DFT results

When Au3Ho in Pmmn is calculated with vdW-DF3-opt2, the volume is 19.4 Å³/atom. In experiments on it, the volume is 19.13 Å³/atom (diffraction).

We ran HSEsol on CaTaO2N in Pmc21 and found that its volume is 12.0 Å³/atom.

We ran DFT (LDA) on α-gallium(III) arsenate and found that its volume is 13.0 Å³/atom. Measurements on it find a volume of 13.63 Å³/atom (293 K, diffraction).

We ran r2SCAN+D3 on chalcopyrite cadmium tin diarsenide and found that its volume is 27.9 Å³/atom.

When bütschliite K2CaC2O6 is calculated with PBE+D3, the volume is 13.9 Å³/atom. As measured, it has a volume of 13.83 Å³/atom (diffraction).

When magnesium dibromide in P-3m1 is calculated with MS2, the volume is 28.5 Å³/atom.

When argyrodite-type Ag7AsS6 is calculated with optB88-vdW, the volume is 21.0 Å³/atom. In experiments on it, the volume is 20.52 Å³/atom (diffraction).

When demicheleite-(Cl) (bismuth thiochloride) is calculated with vdW-DF2, the volume is 29.2 Å³/atom. Experimentally, BiSCl (Pnma) has a volume of 25.33 Å³/atom (diffraction).

When chalcopyrite ZnSnAs2 in I-42d is calculated with RPBE, the volume is 27.1 Å³/atom. In the lab, it shows a volume of 25.04 Å³/atom (diffraction).

When anti-CdI2-type ditantalum carbide is calculated with r2SCAN+D4, the volume is 13.8 Å³/atom. As measured, it has a volume of 13.77 Å³/atom (293 K, diffraction).

When elpasolite caesium sodium bismuth chloride is calculated with revPBE, the volume is 36.5 Å³/atom. When it is measured, the volume is 31.87 Å³/atom (298 K, diffraction).

When monoclinic disilver telluride is calculated with DFT-PBE, the volume is 23.5 Å³/atom. When Ag2Te (P21/c) is measured, the volume is 22.61 Å³/atom (diffraction).

We ran DFT-PBE on zinc cobaltite in Fd-3m and found that its volume is 9.7 Å³/atom.

When tricesium arsenide in P63cm is calculated with DFT-HSE06, the volume is 48.9 Å³/atom. Experimentally, it has a volume of 46.77 Å³/atom (293 K, diffraction).

When Cu3MgO6H6Cl2 in P-3m1 is calculated with r2SCANh, the volume is 10.8 Å³/atom. When it is measured, the volume is 10.88 Å³/atom (293 K, diffraction).

We ran vdW-DF-cx on hcp Co in P63/mmc and found that its volume is 10.4 Å³/atom. As measured, Co (P63/mmc) has a volume of 11.08 Å³/atom (diffraction).

When FeTe2O5Br in P21/c is calculated with r2SCAN0, the volume is 16.9 Å³/atom. In experiments on it, the volume is 16.67 Å³/atom (291 K, diffraction).

When cubic disilver tungstate is calculated with DFT-HSE06, the volume is 15.0 Å³/atom.

When zinc-blende gallium(III) antimonide is calculated with revPBE, the volume is 30.7 Å³/atom.

When ceria (CeO2) in Fm-3m is calculated with BEEF-vdW, the volume is 13.9 Å³/atom. Experiment gives it a volume of 13.20 Å³/atom (diffraction).

When rock-salt YSb in Fm-3m is calculated with r2SCAN+rVV10, the volume is 29.6 Å³/atom. Experiment gives it a volume of 29.28 Å³/atom (diffraction).

When strontium gallium sulfide in Fddd is calculated with DFT-PBE, the volume is 24.3 Å³/atom.

When lead hexaferrite in P63/mmc is calculated with DFT-PBEsol, the volume is 9.2 Å³/atom. Experiment gives it a volume of 10.44 Å³/atom (diffraction).

We ran MACE-MPA-0 (a learned potential that was trained on PBE), at its own relaxed structure and not DFT's on lithium tetrahydridoborate in Pnma and found that its volume is 9.5 Å³/atom.